Simulation summary

When ordered Ga0.8Al0.2P0.4As0.6 in I-4m2 is calculated with PBEsol, the volume is 21.6 Å³/atom.
We ran PBEsol on Cu12As4S13 in I-43m (+2% biaxial strain in the (001) plane) and found that its calculated band gap is 0.00 eV. In the lab, Cu12As4S13 (I-43m) shows a band gap of 1.75 eV (nanostructure).
When LiScZn2O4 in P4/mmm is calculated with rigid-ion Morse (force field), the volume is 10.7 Å³/atom.
We ran GLLB-SC on Zn3STe2 in P3m1 and found that its mean electron mass is 0.16 m_e.
When NiAg3 in Pm-3m is calculated with EAM (force field), the longitudinal speed of sound in a polycrystal is 4.154 km/s, the transverse speed of sound in a polycrystal is 2.019 km/s and the elastic Debye temperature is 268.8 K.
When MgZnSn2O6 in R3 (+2.4% biaxial strain in the (0001) plane, other dimensions held) is calculated with PBE+D3(BJ) (remark: doubtful: the cell isn't fully relaxed), the calculated band gap is 1.38 eV.
When Cu2InAlO4 in P-3m1 is calculated with PBE, the lowest optical phonon at the zone centre (negative if imaginary) is 51.77 cm⁻¹.
When ZrVCSi in R3m is calculated with r2SCAN, the density of states within about 0.2 eV of the Fermi level is 0.483 states/eV per atom, the mean Fermi velocity is 3.627 10⁵ m/s, the spin polarisation near the Fermi level is -2.25 % and the largest spin moment on one atom is 0.629 μB.
When MoPF in P-6m2 is calculated with LDA (remark: doubtful: it includes the strain energy of another functional's geometry), the energy of formation is -0.83 eV/atom.
We ran r2SCAN on ordered Ga0.5In0.5Sb in P3m1 and found that its density of states within about 0.2 eV of the Fermi level is 0.010 states/eV per atom.
When ordered SnS0.75Se0.25Te in P3m1 is calculated with LDA, the volume is 25.4 Å³/atom.
We ran PBE on B1 HfC (-1% biaxial strain in the (001) plane) and found that its volume is 12.4 Å³/atom.
When ordered CuIn0.25Ga0.75O2 in P-3m1 is calculated with optB88-vdW (remark: doubtful), the hole mass (harmonic mean over directions) is 1.792 m_e.
We ran MACE-MPA-0 (machine-learned potential) on PbGa2ZrO6 in R32 and found that its lowest optical phonon at the zone centre (negative if imaginary) is -259.7 cm⁻¹.
We ran PBEsol on GaAl2AsSb2 in Imm2 (at 6 GPa) and found that its lattice constant a is 4.123 Å, its lattice constant b is 12.36 Å, its lattice constant c is 5.818 Å, its density is 4.952 g/cm³, its mean distance to the nearest neighbour is 2.460 Å and its shortest distance from As to its first shell of neighbours is 2.396 Å.
We ran r2SCAN on WMo2 in P-3m1 (+2.4% biaxial strain in the (0001) plane) and found that its lattice constant a is 4.579 Å, its lattice constant c is 2.684 Å, its density is 12.81 g/cm³, its mean distance to the nearest neighbour is 2.684 Å, its shortest distance from Mo to its first shell of neighbours is 2.684 Å and its longest distance from Mo to its first shell of neighbours is 2.793 Å.
When MnNiCl2I2 in Cm (+2.4% uniaxial strain along [001]) is calculated with PBE+D2, the largest spin moment on one atom is 4.296 μB.
When ordered W0.5Mo0.5S1.5Se0.5 in Cm (+0.75% biaxial strain in the (100) plane) is calculated with HSE06@PBE, the calculated band gap is 1.25 eV.
When YScSb4 in Amm2 (-3.6% biaxial strain in the (100) plane) is calculated with PBE, the density of states within about 0.2 eV of the Fermi level is 0.563 states/eV per atom.
We ran vdW-DF-C09 on W2MoVS8 in Pmm2 (+2% uniaxial strain along [001]) and found that its calculated band gap is 0.00 eV.
When AsTe in F-43m is calculated with r2SCAN, the density of states within about 0.2 eV of the Fermi level is 0.697 states/eV per atom, the mean Fermi velocity is 7.039 10⁵ m/s and the energy relative to the rocksalt structure is 364.6 meV/atom.
When SiC in P3m1 is calculated with r2SCAN, the energy relative to the P63mc structure is 0.97 meV/atom.
When MgCd3O4 in Cm is calculated with r2SCAN, the energy of formation is -1.58 eV/atom.
When L12 TaIr3 in Pm-3m is calculated with PBE (remark: without LO-TO splitting), the top optical phonon is 170 cm-1.